Calculated properties

orthorhombic AlGaSe<sub>3</sub> in No. 36, uniaxially strained by +1% along [001]
functional: rev-vdW-DF2
volume: 23.8 Å³ per atom

CaSc2O4 in Fd-3m
functional: CAM-B3LYP
volume: 13.3 Å³ per atom
measured: CaSc2O4 (Pnma): volume = 11.80 Å³/atom (diffraction)

tetragonal Al<sub>4</sub>Cr<sub>3</sub>Ni in No. 123
functional: DFT (PBEsol)
volume: 13.0 Å³ per atom

tetragonal Ga<sub>2</sub>Y<sub>3</sub>Zn in No. 139
functional: DFT (r2SCAN)
volume: 22.6 Å³ per atom

trigonal Al<sub>3</sub>As<sub>2</sub>In<sub>3</sub>N<sub>4</sub> in No. 156
functional: DFT (PBEsol)
volume: 16.4 Å³ per atom

rhombohedral sulphur, P = 8 GPa
functional: rev-vdW-DF2
volume: 17.6 Å³ per atom
measured: S (R-3) at ambient pressure: volume = 24.10 Å³/atom (diffraction)

rhombohedral As<sub>3</sub>Ga<sub>6</sub>InN<sub>4</sub> in No. 160
functional: PET-OMat-S (machine-learned potential)
volume: 17.1 Å³ per atom

rhombohedral I<sub>3</sub>InK in No. 146
functional: DFT (PBEsol)
volume: 42.7 Å³ per atom

triclinic Mn<sub>2</sub>Ni<sub>3</sub>Pt<sub>3</sub> in No. 1
functional: PET-OMat-S (machine-learned potential)
remark: doubtful
volume: 13.5 Å³ per atom

cubic Br<sub>6</sub>CaK<sub>2</sub>Pb in No. 225
functional: DFT (PBEsol)
volume: 37.9 Å³ per atom

rocksaline MgN<sub>2</sub>W
functional: PET-OMat-S (machine-learned potential)
volume: 9.9 Å³ per atom

rhombohedral N<sub>9</sub>Sb in No. 148, P = 2 GPa
functional: rev-vdW-DF2
volume: 13.1 Å³ per atom

tetragonal CsZn₄Bi₂As in No. 123
functional: DFT (r2SCAN)
volume: 27.4 Å³ per atom

tetragonal Au<sub>2</sub>CeGa<sub>2</sub> in No. 139
functional: PET-OMat-S (machine-learned potential)
volume: 21.2 Å³ per atom

rhombohedral potassium cyanide (KCN) in No. 160
functional: DFT (PBEsol)
volume: 18.7 Å³ per atom

monoclinic Hg<sub>2</sub>S<sub>3</sub>TeZn<sub>2</sub> in No. 8
functional: SevenNet-l3i5 (machine-learned potential)
volume: 25.7 Å³ per atom

monoclinic Mo<sub>3</sub>S<sub>4</sub>Se<sub>2</sub> in No. 8, -1.5% biaxial strain parallel to (001)
functional: rev-vdW-DF2
volume: 18.3 Å³ per atom

rhombohedral B<sub>2</sub>Ba<sub>2</sub>CoO<sub>6</sub> in No. 166, +3.6% biaxial strain parallel to (0001)
functional: SevenNet-0 (machine-learned potential)
volume: 13.6 Å³ per atom

orthorhombic Ga<sub>2</sub>SeSi in No. 25
functional: MACE-MPA-0 (machine-learned potential)
volume: 23.8 Å³ per atom

hcp argon in No. 194
functional: r2SCAN+D4
volume: 35.8 Å³ per atom

cubic Cu<sub>4</sub>La<sub>3</sub>Sn<sub>4</sub> in No. 217
functional: DFT (PBEsol)
volume: 22.6 Å³ per atom

tetragonal LuCrRh₆ in No. 123
functional: DFT (PBEsol)
volume: 14.2 Å³ per atom

rhombohedral AlMoW<sub>6</sub> in No. 166
functional: hybrid DFT (HSE06)
volume: 15.6 Å³ per atom

rhombohedral I<sub>6</sub>KMnSnTl in No. 146
functional: DFT-LDA
volume: 36.5 Å³ per atom